Calculated properties

sodium lithium beryllium fluoride (NaLi2BeF6) (space group C2/c, monoclinic) by r²SCAN shifted to the HSE06 gap -> refractive index at long wavelengths 1.37, electronic permittivity 1.87, refractive index at 589 nm 1.39, birefringence at long wavelengths 0.215, birefringence at 589 nm 0.259, Abbe number 21
Ca3EuCl4F4 (space group P4mm, tetragonal) by r²SCAN shifted to the HSE06 gap -> refractive index at long wavelengths 1.70, electronic permittivity 2.88, refractive index at 589 nm 1.72, birefringence at long wavelengths 0.035, birefringence at 589 nm 0.042, Abbe number 40
Na2TmSbS4 (space group P2/m, monoclinic) by r²SCAN shifted to the HSE06 gap -> refractive index at long wavelengths 2.64, electronic permittivity 6.96, refractive index at 589 nm 2.93, birefringence at long wavelengths 0.268, birefringence at 589 nm 0.415, onset of direct absorption at 1 per μm 2.37 eV
K5HF4 (space group R-3m, rhombohedral) by r²SCAN shifted to the HSE06 gap -> refractive index at long wavelengths 1.44, electronic permittivity 2.07, refractive index at 589 nm 1.45, birefringence at long wavelengths 0.001, birefringence at 589 nm 0.001, Abbe number 50
rubidium copper magnesium chloride (Rb3CuMg2Cl9) (space group C2/m, monoclinic) by r²SCAN+rVV10 shifted to the HSE06 gap -> refractive index at long wavelengths 1.74, electronic permittivity 3.02, refractive index at 589 nm 1.80, birefringence at long wavelengths 0.052, birefringence at 589 nm 0.078, onset of direct absorption at 1 per μm 2.71 eV
lead magnesium tin chloride (PbMgSn2Cl8) (space group P2/m, monoclinic) by r²SCAN+rVV10 shifted to the HSE06 gap -> refractive index at long wavelengths 2.04, electronic permittivity 4.15, refractive index at 589 nm 2.12, birefringence at long wavelengths 0.041, birefringence at 589 nm 0.038, Abbe number 17
Ga2Se2S (space group Imm2, orthorhombic) by r²SCAN+rVV10 shifted to the HSE06 gap -> refractive index at long wavelengths 2.53, electronic permittivity 6.39, refractive index at 589 nm 2.70, birefringence at long wavelengths 0.034, birefringence at 589 nm 0.012, onset of direct absorption at 1 per μm 2.69 eV
RbVO2(SeO4)·3H2O (space group P21) by r²SCAN shifted to the HSE06 gap -> refractive index at long wavelengths 1.69, electronic permittivity 2.86, refractive index at 589 nm 1.72, birefringence at long wavelengths 0.116, birefringence at 589 nm 0.125, Abbe number 35
cerium magnesium technetium nitride (CeMgTcN3) (space group P21/m, monoclinic) by r²SCAN shifted to the HSE06 gap -> refractive index at long wavelengths 4.49, electronic permittivity 20.1, refractive index at 589 nm 3.91, birefringence at long wavelengths 1.458, birefringence at 589 nm 1.093, onset of direct absorption at 1 per μm 0.99 eV
strontium tantalum vanadium oxide (Sr2TaVO6) (space group I4/m, tetragonal) by r²SCAN+U shifted to the HSE06 gap -> refractive index at long wavelengths 2.11, electronic permittivity 4.44, refractive index at 589 nm 2.17, birefringence at long wavelengths 0.014, birefringence at 589 nm 0.014, onset of direct absorption at 1 per μm 4.15 eV
AcI2Br (space group Cmcm, orthorhombic) by r²SCAN+rVV10 shifted to the HSE06 gap -> refractive index at long wavelengths 2.09, electronic permittivity 4.37, refractive index at 589 nm 2.16, birefringence at long wavelengths 0.103, birefringence at 589 nm 0.121, Abbe number 22
strontium bromide (SrBr2) (space group Pnma, orthorhombic) by r²SCAN+rVV10 shifted to the HSE06 gap -> refractive index at long wavelengths 1.77, electronic permittivity 3.15, refractive index at 589 nm 1.81, birefringence at long wavelengths 0.006, birefringence at 589 nm 0.007, Abbe number 36
K2Pb(CO3)2 (space group R-3m, rhombohedral) by r²SCAN shifted to the HSE06 gap+SOC -> refractive index at long wavelengths 1.74, electronic permittivity 3.03, refractive index at 589 nm 1.78, birefringence at long wavelengths 0.153, birefringence at 589 nm 0.175, Abbe number 26
Rb3BP2 (space group C2/c) by r²SCAN+rVV10 shifted to the HSE06 gap -> refractive index at long wavelengths 2.13, electronic permittivity 4.54, refractive index at 589 nm 2.36, birefringence at long wavelengths 0.569, birefringence at 589 nm 0.888, onset of direct absorption at 1 per μm 2.74 eV
potassium strontium fluoride (K2SrF4) (space group Pbam, orthorhombic) by r²SCAN shifted to the HSE06 gap -> refractive index at long wavelengths 1.40, electronic permittivity 1.96, refractive index at 589 nm 1.41, birefringence at long wavelengths 0.007, birefringence at 589 nm 0.007, Abbe number 100
FeF4 (space group P21/c) by r²SCAN+U+rVV10 shifted to the HSE06 gap -> refractive index at long wavelengths 1.85, electronic permittivity 3.43, refractive index at 589 nm 1.94, birefringence at long wavelengths 0.296, birefringence at 589 nm 0.333, Abbe number 13
lead indium chromium fluoride (PbIn2CrF8) (space group P-1, triclinic) by r²SCAN+U shifted to the HSE06 gap -> refractive index at long wavelengths 1.74, electronic permittivity 3.03, refractive index at 589 nm 1.78, birefringence at long wavelengths 0.164, birefringence at 589 nm 0.200, Abbe number 23
potassium nickel bromide (KNiBr3) (space group Pnma, orthorhombic) by r²SCAN+U+rVV10 shifted to the HSE06 gap -> refractive index at long wavelengths 1.92, electronic permittivity 3.69, refractive index at 589 nm 1.98, birefringence at long wavelengths 0.031, birefringence at 589 nm 0.042, Abbe number 21
actinium copper manganese oxide (Ac3Cu2MnO9) (space group P-3m1, trigonal) by r²SCAN+U shifted to the HSE06 gap -> refractive index at long wavelengths 3.54, electronic permittivity 12.5, refractive index at 589 nm 2.45, birefringence at long wavelengths 1.202, birefringence at 589 nm 2.700, onset of direct absorption at 1 per μm 1.14 eV
Ca5Sn2As6 (space group Pbam) by r²SCAN+rVV10 shifted to the HSE06 gap -> refractive index at long wavelengths 3.33, electronic permittivity 11.1, refractive index at 589 nm 3.91, birefringence at long wavelengths 0.266, birefringence at 589 nm 0.080, onset of direct absorption at 1 per μm 1.01 eV
Tl2Ca(SeO3)2 (space group C2/m, monoclinic) by r²SCAN+rVV10 shifted to the HSE06 gap -> refractive index at long wavelengths 2.05, electronic permittivity 4.20, refractive index at 589 nm 2.12, birefringence at long wavelengths 0.121, birefringence at 589 nm 0.124, Abbe number 20
LiCmTe2 (space group R-3m, rhombohedral) by r²SCAN+rVV10 shifted to the HSE06 gap -> refractive index at long wavelengths 2.86, electronic permittivity 8.18, refractive index at 589 nm 3.44, birefringence at long wavelengths 0.167, birefringence at 589 nm 0.500, onset of direct absorption at 1 per μm 1.94 eV
FeSb2Se4 (space group C2/m) by r²SCAN+rVV10 shifted to the HSE06 gap -> refractive index at long wavelengths 3.54, electronic permittivity 12.5, refractive index at 589 nm 4.40, birefringence at long wavelengths 0.405, birefringence at 589 nm 0.797, onset of direct absorption at 1 per μm 1.59 eV
magnesium oxide (MgO) by r²SCAN shifted to the HSE06 gap -> refractive index at long wavelengths 1.68, electronic permittivity 2.84, refractive index at 589 nm 1.70, Abbe number 68, onset of direct absorption at 1 per μm 6.54 eV, calculated onset above band gap 0.00 eV [measured: refractive index 1.74 (periclase, visible light), electronic permittivity 2.95 (rocksalt, single crystal, 295 K, infrared reflectance)]